SevenNet-0+D3(BJ) (machine-learned potential) gives ScInO3 (C2/m) a lowest optical phonon frequency at Γ (imaginary shown as negative) of 50.24 1/cm.
vdW-DF-cx predicts that rhombohedral MoSTe (R3m, rhombohedral) (+1.2% (0001) biaxial strain) has a lowest optical phonon frequency at Γ (imaginary shown as negative) of 162.2 1/cm.
GGA-PBEsol predicts that tetragonal CuRbTe (P4/nmm, tetragonal) has a lowest optical phonon frequency at Γ (imaginary shown as negative) of -39.26 1/cm.
BLYP gives wurtzite gallium antimonide (P6$_3$mc, hexagonal) a lowest optical phonon frequency at Γ (imaginary shown as negative) of 42.94 1/cm.
GGA-PBEsol gives wurtzite InN (P63mc) a lowest optical phonon frequency at Γ (imaginary shown as negative) of 83.65 1/cm.
GGA-PBEsol gives a 2D sheet of MoWS$_4$ (biaxially strained in plane by +2.25%) a lowest optical phonon frequency at Γ (imaginary shown as negative) of 137.5 1/cm.
MACE-MPA-0 (machine-learned potential) gives monoclinic VNbTa$_2$O$_{10}$ (Pm, monoclinic) a lowest optical phonon frequency at Γ (imaginary shown as negative) of -522.1 1/cm.
PET-OMAD-S+D3(BJ) (machine-learned potential) predicts that trigonal Mo$_2$Se$_3$Te (P3m1, trigonal) (-2% (0001) biaxial strain) has a lowest optical phonon frequency at Γ (imaginary shown as negative) of 33.48 1/cm.
DFT-LDA gives trigonal Zn$_2$SSe (P3m1, trigonal) (under 2 GPa pressure) a lowest optical phonon frequency at Γ (imaginary shown as negative) of 31.09 1/cm.
r²SCAN+D3(BJ)-ATM predicts that La2YAl3O9 (P-3m1) has a lowest optical phonon frequency at Γ (imaginary shown as negative) of -164.1 1/cm.
SevenNet-l3i5 (machine-learned potential) gives cubic GaCr$_3$O (Pm$\bar{3}$m, cubic) (under 10 GPa pressure) a lowest optical phonon frequency at Γ (imaginary shown as negative) of -294.2 1/cm.
GGA-PBEsol gives rhombohedral GaAl$_2$InO$_6$ (R3, rhombohedral) a lowest optical phonon frequency at Γ (imaginary shown as negative) of 164.5 1/cm.
DFT-LDA predicts that cubic In$_3$Lu (Pm$\bar{3}$m, cubic) has a lowest optical phonon frequency at Γ (imaginary shown as negative) of 91.95 1/cm.
GGA-PBEsol predicts that tetragonal IrLaSi$_3$ (I4mm, tetragonal) (-1% (001) biaxial strain) has a lowest optical phonon frequency at Γ (imaginary shown as negative) of 117.9 1/cm.
GGA-PBEsol gives trigonal AlYN$_2$ (P3m1, trigonal) a lowest optical phonon frequency at Γ (imaginary shown as negative) of 169.9 1/cm.
CHGNet 0.3.0 (machine-learned potential) predicts that rhombohedral BiFe$_2$LaO$_6$ (R32, rhombohedral) has a lowest optical phonon frequency at Γ (imaginary shown as negative) of -84.24 1/cm.
PET-MAD-S 1.6 (machine-learned potential) predicts that L10 GaTi has a lowest optical phonon frequency at Γ (imaginary shown as negative) of 197.2 1/cm.
GGA-PBEsol predicts that α-PbO2-type SnO2 (Pbcn) (-1% biaxial strain in the (010) plane) has a lowest optical phonon frequency at Γ (imaginary shown as negative) of 137.8 1/cm, a relative permittivity ε$_r$ (electronic contribution, averaged over directions) of 4.715 and a zero-frequency electronic refractive index (directional average) of 2.171. In the lab, unstrained SnO2 (P42/mnm) shows a refractive index of 1.997 (at 589 nm). In the lab, unstrained SnO2 (rutile, P42/mnm) shows an electronic permittivity of 4.
GGA-PBEsol predicts that a 2D sheet of ReSSe has a lowest optical phonon frequency at Γ (imaginary shown as negative) of 152.2 1/cm.
GGA-PBE gives wurtzite magnesium telluride (P6$_3$mc, hexagonal) (+2% (0001) biaxial strain) a lowest optical phonon frequency at Γ (imaginary shown as negative) of 41.19 1/cm and a relative permittivity ε$_r$ (electronic contribution, averaged over directions) of 5.494.
MACE-MPA-0 (machine-learned potential) gives monoclinic Pt$_2$SnTiS$_8$ (C2/m, monoclinic) a lowest optical phonon frequency at Γ (imaginary shown as negative) of -76.20 1/cm.
SevenNet-0 (machine-learned potential) predicts that trigonal Ni$_3$IrSi$_2$ (P$\bar{3}$m1, trigonal) has a lowest optical phonon frequency at Γ (imaginary shown as negative) of 66.68 1/cm.
PET-OMAD-S+D3(BJ) (machine-learned potential) predicts that monoclinic GaInSeTe (Cm, monoclinic) has a lowest optical phonon frequency at Γ (imaginary shown as negative) of 33.92 1/cm.
SevenNet-l3i5 (machine-learned potential) gives cubic LiPtSi (F$\bar{4}$3m, cubic) a lowest optical phonon frequency at Γ (imaginary shown as negative) of 227.9 1/cm.
WC gives HfGeO4 (Cmmm) a lowest optical phonon frequency at Γ (imaginary shown as negative) of 115.8 1/cm.
GGA-PBEsol gives TiSi (Cmmm) (+2% uniaxial strain along [010], other dimensions held) a lowest optical phonon frequency at Γ (imaginary shown as negative) of 128.2 1/cm.
PET-OMat-S (machine-learned potential) gives wurtzite InP (P63mc) (+4.5% uniaxial strain along [0001], other dimensions held) a lowest optical phonon frequency at Γ (imaginary shown as negative) of 56.34 1/cm.
SevenNet-0 (machine-learned potential) predicts that orthorhombic HgZnSeTe (Pmm2, orthorhombic) (+0.5% (100) biaxial strain) has a lowest optical phonon frequency at Γ (imaginary shown as negative) of 34.14 1/cm.
r²SCAN gives a sheet of In2TeSe a lowest optical phonon frequency at Γ (imaginary shown as negative) of 35.74 1/cm.
PBE+D3(BJ) predicts that hexagonal MoSSe (P$\bar{6}$m2, hexagonal) (+1% (0001) biaxial strain) has a lowest optical phonon frequency at Γ (imaginary shown as negative) of 31.55 1/cm.
GGA-PBEsol gives scheelite-type thorium germanate (-0.75% (001) biaxial strain) a lowest optical phonon frequency at Γ (imaginary shown as negative) of 110.3 1/cm, a relative permittivity ε$_r$ (electronic contribution, averaged over directions) of 4.492, a zero-frequency electronic refractive index (directional average) of 2.119 and a birefringence (n$_e$ − n$_o$) of 0.011. When unstrained ThGeO4 (I41/amd) is measured, the refractive index is 1.954 (at 589 nm, along c, polarizing microscope).
rev-vdW-DF2 predicts that tetragonal WSi2 (I4/mmm) (-2% uniaxial strain along [100]) has a lowest optical phonon frequency at Γ (imaginary shown as negative) of 259.3 1/cm.